{"compound": "HfSe2", "space_group": "P2_1/c", "measured": "HfSe2 (1T, P-3m1): smallest direct gap 2.02 eV (reflectivity)", "method": "LAK", "calculated minimum vertical band gap [eV]": 1.311}